1. cubic barium dichloride (space group Fm3̄m, No. 225): r2SCAN meta-GGA ΔH_f -2.94 eV atom⁻¹ [measured: BaCl2 (α, Pnma): formation enthalpy = -858.6 kJ/mol (298.15 K, solution calorimetry)]
2. ScGaAlN₃ (space group P3m1, No. 156): r2SCAN+rVV10 (remark: doubtful: it includes the strain energy of another functional's geometry) ΔH_f -1.32 eV atom⁻¹
3. ordered Nb₀.₅Ta₀.₅Mo (space group Cmmm, No. 65): PET-OMAD-S (machine-learned potential) ΔH_f -0.08 eV atom⁻¹
4. TaMo (space group Pm3̄m, No. 221): DFT (PBE) ΔH_f -0.19 eV atom⁻¹
5. Heusler TiCu₂In: DFT-LDA ΔH_f -0.18 eV atom⁻¹
6. RuNiAl₂ (space group Fm3̄m, No. 225): DFT (PBEsol) ΔH_f -0.68 eV atom⁻¹
7. TaP (tantalum monophosphide) (space group P6̄m2, No. 187): DFT-LDA ΔH_f -1.04 eV atom⁻¹
8. Mg₃PbSe₄ (space group Pm3̄m, No. 221): DFT (PBEsol) ΔH_f -0.98 eV atom⁻¹
9. WMoIrCu (space group Pmm2, No. 25): DFT (PBE) ΔH_f -0.02 eV atom⁻¹
10. ordered Hf₀.₅Zr₀.₅VN₂ (space group P4/mmm, No. 123): DFT (PBEsol) ΔH_f -1.41 eV atom⁻¹
11. HfTaC₂ (space group P6̄m2, No. 187): DFT (PBEsol) ΔH_f -0.59 eV atom⁻¹
12. ordered Mg₀.₅Zn₀.₅Se (space group R3̄m, No. 166): DFT (PBE) ΔH_f -0.86 eV atom⁻¹
13. YScIn2N4 (space group I-4m2): DFT-LDA (remark: doubtful: it includes the strain energy of another functional's geometry) ΔH_f -1.09 eV atom⁻¹
14. NaTlO₂ (space group R3̄m, No. 166): DFT (PBEsol) ΔH_f -1.14 eV atom⁻¹
15. antiperovskite La₃InN (space group Pm3̄m, No. 221): DFT (PBEsol) ΔH_f -0.94 eV atom⁻¹
16. Rb2SiF6 (space group Fm-3m): optB86b-vdW (remark: doubtful: it includes the strain energy of another functional's geometry) ΔH_f -3.29 eV atom⁻¹ [measured: formation enthalpy = -2838 kJ/mol (single crystal, 298 K)]
17. wurtzite boron nitride: DFT (PBEsol) ΔH_f -1.37 eV atom⁻¹ [measured: formation enthalpy = -263.2 kJ/mol (powder, 298.15 K, fluorine bomb calorimetry)]
18. Ir3Ag (space group P4/mmm): PET-OMAD-S (machine-learned potential) ΔH_f 0.18 eV atom⁻¹
19. A15 Mo₃Ge: DFT (PBE) (remark: doubtful: it includes the strain energy of another functional's geometry) ΔH_f -0.10 eV atom⁻¹ [measured: formation enthalpy = -21 kJ/mol]
20. VWSi4 (space group P4/mmm): PET-OMAD-S (machine-learned potential) ΔH_f -0.49 eV atom⁻¹
21. smithsonite (ZnCO3) (space group R-3c): DFT (PBE) (remark: doubtful: it includes the strain energy of another functional's geometry) ΔH_f -1.41 eV atom⁻¹ [measured: formation enthalpy = -810.7 kJ/mol (298 K)]
22. Al₂NP (space group R3̄m, No. 166): r2SCAN meta-GGA (remark: doubtful: it includes the strain energy of another functional's geometry) ΔH_f -0.49 eV atom⁻¹
23. ZrTaCN (space group P4/mmm, No. 123): SCAN (remark: doubtful: it includes the strain energy of another functional's geometry) ΔH_f -1.22 eV atom⁻¹
24. Hg2ZnTe3 (space group P3m1): r2SCAN+D3(BJ) (remark: doubtful: it includes the strain energy of another functional's geometry) ΔH_f -0.29 eV atom⁻¹
25. B2 LiHg: DFT-LDA ΔH_f -0.47 eV atom⁻¹ [measured: formation enthalpy = -88 kJ/mol]
26. 6H-SiC (space group P63mc), started as P63mc: PBE+D3(BJ) (remark: doubtful: it includes the strain energy of another functional's geometry) ΔH_f -0.37 eV atom⁻¹ [measured: formation enthalpy = -65.2 kJ/mol (6H, 298 K)]
27. MoAg (space group Pmma, No. 51): vdW-DF ΔH_f 0.53 eV atom⁻¹
28. ordered YSe₀.₇₅S₀.₂₅ (space group Pm3̄m, No. 221): DFT (PBEsol) ΔH_f -1.92 eV atom⁻¹
29. ZrTaC₂ (space group P4/nmm, No. 129): revPBE (remark: doubtful: it includes the strain energy of another functional's geometry) ΔH_f -0.78 eV atom⁻¹
30. δ-lithium aluminium oxide: DFT (PBEsol) ΔH_f -2.80 eV atom⁻¹ [measured: LiAlO2 (γ, P41212): formation enthalpy = -1188.7 kJ/mol, or -3.0799 eV/atom (298.15 K, solution calorimetry)]
31. In₂AlPSb₂ (space group I4̄m2, No. 119): PET-OMAD-S (machine-learned potential) ΔH_f -0.11 eV atom⁻¹
32. rutile tin(IV) oxide, initially in the rutile phase: DFT (PBEsol) ΔH_f -1.75 eV atom⁻¹ [measured: formation enthalpy = -579 kJ/mol (298 K)]